| crystal | space group | case | theory | remark | result | experiment |
|---|---|---|---|---|---|---|
| SbP3 | R3 | - | MACE-MPA-0 (machine-learned potential) | - | formation energy from the elements 0.11 eV per atom | - |
| Nb2CoIrNi8 | P-4m2 | - | r2SCAN meta-GGA | - | unit cell dimension a 4.661 Å; c lattice constant 6.588 Å; density ρ 10.52 g/cc; mean nearest-neighbour distance 2.446 Å | - |
| Al3B5N5As3 | P3m1 | - | DFT (PBEsol) | - | electronic DOS in a window of about ±0.4 eV centered on the Fermi energy 0.079 states/eV per atom | - |
| CoPt3Ni3 | Imm2 | - | EAM (force field) | - | lowest ω_opt(Γ) (< 0 if imaginary) 45.46 1/cm | - |
| β-Ti3Au | Pm-3n | - | vdW-DF2 | - | electronic DOS in a window of about ±0.2 eV centered on the Fermi energy 1.168 states/eV per atom | - |
| LiHfRh4Zn2 | P4/mmm | - | PET-MAD-S 1.6 (machine-learned potential) | - | formation energy from the elements -0.62 eV per atom | - |
| In3AuO6 | P-1 | under an applied pressure of 2 GPa | r2SCAN meta-GGA | doubtful: two programs disagree under PBEsol | c lattice constant 6.946 Å | - |
| K2LiAlH6 | Fm-3m | - | HSE06 hybrid DFT | - | calculated band gap E_g 3.49 eV | - |
| AlAgMo2O8 | P-3m1 | - | PET-MAD-S 1.6+D3(BJ) (machine-learned potential) | without LO-TO splitting | maximum zone-center phonon frequency (no LO-TO splitting) 983 1/cm | - |
| Ca2Hf7O16 | R-3 | - | DD-r2SCANH | - | calculated direct gap E_g,dir 6.914 eV | - |
| RbB3S5 | P1 | on the lattice of KB3S5 | DFT (PBEsol) | - | calculated band gap E_g 2.37 eV | - |
| SrYAuS3 | Cmcm | - | DFT (PBEsol) | without LO-TO splitting | maximum zone-center phonon frequency (no LO-TO splitting) 304 1/cm | - |
| CsKS | Pnma | - | PET-OMat-S+D3(BJ) (machine-learned potential) | - | cell volume per atom 34.3 Å³ per atom | - |
| L12 VCo3 | - | (001) biaxial strain, ε = +2.4% | TM | - | electronic DOS in a window of about ±0.2 eV centered on the Fermi energy 0.780 states/eV per atom; average v_F 2.731 10⁵ m/s; E_strain 16.69 meV per atom; mean in-plane stress (negative in compression) 9.901 GPa | - |
| Mo2Ru5 | R-3m | - | PET-OMAD-S (machine-learned potential) | - | second-order elastic constant C44 103.9 GPa; Poisson's ratio (Voigt–Reuss–Hill average) 0.310; longitudinal acoustic velocity (polycrystalline average) 6.266 km s⁻¹; transverse acoustic velocity v_T in polycrystalline form 3.289 km s⁻¹; Debye temperature from elastic constants 455.1 K | - |
| Al2SSe2 | I41md | uniaxial strain ∥ [110]: -2.4% | HSE06 hybrid DFT | - | unit cell dimension a 6.957 Å; c lattice constant 11.28 Å; density ρ 2.971 g/cc; mean nearest-neighbour distance 2.286 Å; minimum distance from S to its nearest neighbors 2.202 Å; distance from sulfur to the furthest atom in its first coordination sphere 2.202 Å | - |
| TaNbCo4 | P63mc | - | HSE12s | - | net magnetic moment μ 1.61 μB per atom | - |
| WTiSe3Te | P-3m1 | - | rev-vdW-DF2 | - | calculated band gap E_g 0.00 eV | - |
| KTaO3 | Pm-3m | - | r2SCAN meta-GGA | - | cell volume per atom 12.7 Å³ per atom | volume = 12.69 Å³/atom (298 K, diffraction) |
| Ni5CdP | P4/mmm | - | r2SCAN meta-GGA | - | electronic DOS in a window of about ±0.2 eV centered on the Fermi energy 0.845 states/eV per atom; arithmetic mean of the Voigt and Reuss shear moduli 68.90 GPa; Young's modulus E in the Hill approximation 183.6 GPa; second-order elastic constant C11 250.9 GPa; second-order elastic constant C12 169.3 GPa; second-order elastic constant C13 135.4 GPa | - |
| LiNbO3-type zinc tin trioxide | R3c | uniaxial strain ∥ [1-100]: +2.4% | DSH | - | calculated direct gap E_g,dir 3.951 eV | unstrained ZnSnO3 (R3c): band gap = 3.4 eV |
| NiAs-type vanadium(II) sulfide | - | under an applied pressure of 5 GPa | DFT (PBEsol) | - | cell volume per atom 12.4 Å³ per atom | VS (P63/mmc) at ambient pressure: volume = 14.21 Å³/atom (diffraction) |
| Na3K3Zn2NiO6 | P31m | - | vdW-DF2 | doubtful: the average over energy may be far from the value at the Fermi level itself, and can even change the other way | electronic DOS in a window of about ±0.4 eV centered on the Fermi energy 0.323 states/eV per atom | - |
| wurtzite-stannite copper cadmium germanium sulfide | - | uniaxial strain ∥ [001]: +1.6% | HSE06 hybrid DFT | - | calculated band gap E_g 1.74 eV | unstrained Cu2CdGeS4 (orthorhombic, Pmn21): band gap = 2.05 eV |
| Ta7Pd6 | R-3m | on the lattice of Ta7Ni6 | DFT-LDA | - | calculated band gap E_g 0.00 eV | - |
| elemental bromine | I4/mmm | - | r2SCAN+D3(BJ) | - | density ρ 4.658 g/cc; mean nearest-neighbour distance 2.843 Å; unit cell dimension a 2.843 Å; c lattice constant 7.050 Å; shortest interatomic distance involving Br 2.843 Å | Br2 (solid, Cmce): density = 4.05 g/cm³ |
| Ti2TaC | P63/mmc | at 10 GPa | r2SCAN meta-GGA | - | electronic DOS in a window of about ±0.2 eV centered on the Fermi energy 0.806 states/eV per atom | - |
| Nb3Mo3PbGe | R3 | uniaxial strain ∥ [0001]: +2% | r2SCAN+SOC | - | electronic DOS in a window of about ±0.2 eV centered on the Fermi energy 0.424 states/eV per atom | - |
| Ti2Co3Al | R-3m | - | SevenNet-l3i5 (machine-learned potential) | without LO-TO splitting | maximum zone-center phonon frequency (no LO-TO splitting) 508 1/cm | - |
| YSc6InN8 | C2/m | (001) biaxial strain, ε_∥ = +3%, ε_⊥ = 0 | DFT (PBEsol) | - | harmonic average of the effective mass of holes over crystal directions 0.388 m_e; mean in-plane stress (negative in compression) 12.44 GPa | - |
| Cu3AsSe4 | P-43m | uniaxial strain ∥ [001]: -1% | vdW-DF-C09 | - | calculated band gap E_g 0.00 eV | unstrained Cu3AsSe4 (I-42m): band gap = 0.88 eV (298 K) |
| defect pyrochlore lead metastannate | - | - | mBEEF | - | electronic DOS in a window of about ±0.4 eV centered on the Fermi energy 0.692 states/eV per atom | - |